PBEsol+U gives tetragonal gallium niobate [I-4] a volume of 24 Å³ per atom. When GaNbO4 (C2) is measured, the volume is 12.59 Å³/atom (diffraction).
PET-MAD-S 1.6 (machine-learned potential) predicts that monoclinic ordered PbSi0.5Ge1.5 [Cm] has a volume of 28 Å³ per atom.